DFT results

[rev-vdW-DF2] CuO (Cmce): atomic volume = 10.3 Å³/atom; vs experiment: CuO (C2/c): volume 10.13 Å³/atom (diffraction)
[SevenNet-l3i5 (machine-learned potential)] CaO6SrTi2 (Cmmm), (001) in-plane biaxial strain of +2%: atomic volume = 12.2 Å³/atom
[PET-MAD-S 1.6 (machine-learned potential)] Ga3PBi2 (Imm2): atomic volume = 27.6 Å³/atom
[PET-OMAD-S (machine-learned potential)] SnGe3C4 (R-3m): atomic volume = 13.3 Å³/atom
[SevenNet-l3i5 (machine-learned potential)] Mg2O3Sn (Immm): atomic volume = 12.0 Å³/atom
[DFT-PBE] A-site-ordered spinel Cr4CuGaS8: atomic volume = 17.7 Å³/atom
[PET-MAD-S 1.6 (machine-learned potential)] HfNb2O8Zr (Amm2): atomic volume = 10.8 Å³/atom
[DFT-PBEsol] CSi7 (R3), (0001) in-plane biaxial strain of -0.8%: atomic volume = 15.4 Å³/atom